compound	space group	system	method	calculated band gap [eV]	experiment
In3GaSe4	P3m1	+1% biaxial strain in the (0001) plane	GLLB-SC	0.63	-
AlB5P6	Cm, #8	+1.6% uniaxial strain along [100]	GGA-PBE	1.04	-
GeSc2Se2Te2	I-4m2, #119	-	GGA-PBE	0.42	-
PbCd6HgSe8	Pm	+1.5% biaxial strain in the (001) plane, other dimensions held	HSE06@PBE	0.78	-
Cd2SeTe	R-3m, #166	+1.5% shear strain between [1-100] and [0001]	GGA-PBEsol	0.00	-
CuPt-ordered InGaAs2	R3m, #160	+2% biaxial strain in the (0001) plane	PBEsol0	0.97	unstrained Ga0.5In0.5As (alloy, F-43m): band gap = 0.75 eV
ZnSnCd2O4	I4mm	-	r²SCAN	0.00	-
MgZn5S6	Cm, #8	at 6 GPa	GLLB-SC	4.18	-
ZrTiO4	P-3m1	-	r2SCAN+rVV10	2.67	ZrTiO4 (alloy, Pbcn): band gap = 3.65 eV (diffuse reflectance at room temperature)
TaVRh2	P4/mmm, #123	-	GGA-PBE	0.00	-
TiAsCl	P3m1	-0.5% biaxial strain in the (0001) plane	TASK	0.81	-
HfTiN2	P-6m2, #187	-2% biaxial strain in the (11-20) plane	GGA-PBE	0.00	-
stannite-type Cu2ZnSnS4	-	+2.25% shear strain between [110] and [001]	GGA-PBEsol	0.00	-
CuGaSe2	P63/mmc, #194	+3% biaxial strain in the (0001) plane	PBE+D3(BJ)	0.00	unstrained CuGaSe2 (chalcopyrite, I-42d): band gap = 1.7 eV (298 K)
Cd2SiMoO7	Cm, #8	-3% uniaxial strain along [010]	GW (G₀W₀@PBE)	4.27	-
FeBi2Se4	-	sheet, +6% biaxial strain in its plane	LDA	0.00	-
Rb5Sr2As3	I4/mmm, #139	-	LDA	0.00	-
AuCu5I6	P3m1, #156	-	GGA-PBE	0.86	-
alpha′-Ag3In	Pm-3m	+1.6% biaxial strain in the (111) plane	r2SCAN+D4	0.00	-
PdN6H12O4	C2/m, #12	-	r2SCAN+rVV10	0.17	-
YGe2SbTe5	P3m1, #156	P3m1 order with 10% unlike pairs	GGA-PBE	0.00	-
mullite-type Bi2Al4O9	-	-	HSE06@PBE	3.99	-
Nb3AsP2	C2	+1.6% biaxial strain in the (001) plane, other dimensions held	r²SCAN	0.00	-
Hf3Sn3N8	R3, #146	-	PBE0@PBE	2.92	-